First-principles data

We ran WC on HfZrB4 (Pmmm) and found that its average volume per atom is 9.9 Å3/atom. When Si (#206) (-2.4% (001) biaxial strain) is calculated with PET-MAD-S 1.6 (machine-learned potential), the average volume per atom is 17.7 Å3/atom. Experiment gives unstrained Si (Ia-3) a volume of 18.26 Å³/atom (diffraction). When Y4O (Pm-3m) is calculated with DFT (r2SCAN), the average volume per atom is 24.5 Å3/atom. We ran DFT-PBEsol on MgAl2O4 (Cmcm) (+0.5% uniaxial strain along [001]) and found that its average volume per atom is 8.6 Å3/atom. When unstrained MgAl2O4 (Fd-3m) is measured, the volume is 9.42 Å³/atom (diffraction).